Crystal & Space group & Theory & Remark & Cell volume per atom [Å3/atom] & experiment \\
\hline
NbVAs$_{4}$ & Cm, No. 8 & DFT-PBE & - & 17 & - \\
2H-copper indium oxide & P6$_{3}$/mmc, No. 194 & SevenNet-l3i5+D3(BJ) (machine-learned potential) & - & 14 & CuInO2 (R-3m): volume 13.60 Å³/atom (diffraction) \\
Nb$_{3}$VO$_{8}$ & Immm, No. 71 & DFT (LDA) & doubtful & 11 & - \\
TiMo$_{2}$NiGe$_{8}$ & Pm, No. 6 & DFT-PBE & - & 16 & - \\
Pb$_{2}$HfTiO$_{6}$ & I4/m, No. 87 & DFT-PBE & - & 13 & - \\
zinc-blende Si$_{0.5}$Ge$_{0.5}$ & - & revPBE & - & 23 & - \\
ZrNiAl & P$\bar{6}$2m, No. 189 & DFT-PBEsol & - & 16 & - \\
CsAuIBr$_{2}$ & Fmmm, No. 69 & SevenNet-l3i5 (machine-learned potential) & doubtful & 39 & - \\
zinc-blende gallium arsenide & - & DFT-PBE & - & 24 & volume 22.59 Å³/atom (diffraction) \\
TiSeTe & R3m & PBE+D3(BJ) & - & 24 & - \\
CaLa5 & C2/m & DFT-PBE & - & 38 & - \\
cubic strontium stannate & - & DFT (LDA) & - & 13 & SrSnO3 (Pnma): volume 13.13 Å³/atom (diffraction) \\